Crystal; Symmetry; Case; lab value; Theory; Calculated Eg [eV]
lanthanum ferrite (LaFeO3); Imma; -; -; DFT-PBE; 0.00
y-yttrium disilicate; -; uniaxial strain ε = +2% along [100]; -; DFT-PBE; 5.43
Ga2AlSbAs2; Cm; (001) plane strained biaxially by -1%; -; DFT (r2SCAN); 1.04
ZrTiO4; Cmmm; +0.75% shear strain between [100] and [001]; unstrained ZrTiO4 (alloy, Pbcn): band gap = 3.65 eV (diffuse reflectance at room temperature); RPBE; 2.03
Fe4TeSO12; Cmmm; -; -; HSEsol; 0.00
wurtzite cadmium telluride; P6_3mc; -; CdTe (P63mc): band gap = 1.47 eV (film, UV-Vis absorption); BLYP; 0.34
In4SbAlN6; P3m1; -; -; DFT (r2SCAN); 0.00
germanium nitride (Ge3N4); I-43d; (111)-plane biaxial strain: +1.5%, cell clamped out of plane; -; DFT (r2SCAN); 1.97
HfSn3O8; Pmmm; +4.5% biaxial strain in the (010) plane; -; HSE06@PBE; 2.58
scandium niobate (ScNbO4); P-4m2; at 12 gigapascals; ScNbO4 (monoclinic wolframite-type, P2/c) at ambient pressure: band gap = 4.8 eV (powder, UV-vis diffuse reflectance); GW (G0W0@PBE); 2.91
Ga2Al2AsSb3; R3m; uniaxial strain ε = -1.5% along [0001]; -; B3LYP; 1.35
Fe-Pd compound Fe3Pd2; Fmmm; in the Fe3Co2 lattice; -; DFT-PBEsol; 0.00
ZnGeO2; Cmc2_1; -; -; TASK; 2.34
ferroelectric cesium dihydrogen phosphate; -; (001)-plane biaxial strain: -2.4%, cell clamped out of plane; -; PBE+D3(BJ); 5.69
AuInS2; -; sheet; -; PW91; 0.00
HfZr2Nb2C2N3; Imm2; -; -; DFT-PBEsol; 0.00
MgLiSn; F-43m; -; -; DFT (r2SCAN); 0.00
Cd3STe2; Cm; at 0.5 gigapascals; -; HSE06@PBE; 0.98
boron arsenide (BAs); P6_3/mmc; (0001) plane strained biaxially by +1.5%; unstrained BAs (zincblende, F-43m): band gap = 1.83 eV (single crystal, UV-Vis transmission); rev-vdW-DF2; 0.00
MgCdS2; P3m1; +0.5% uniaxial strain along [1-100]; -; HSE06@PBE; 2.82
Cd4Fe4CO; Pmmm; -; -; DFT-PBEsol; 0.00
Mg2Zn2SeTe3; Pm; -; -; B3LYP; 2.13
ordered GaP0.25As0.75; Pm; at 0.5 gigapascals; GaP0.25As0.75 (alloy, F-43m): band gap = 1.72 eV (film, photoluminescence); HSE06@PBE; 1.52
Hg4S3Te; I-42m; Fmm2 order; -; revPBE; 0.00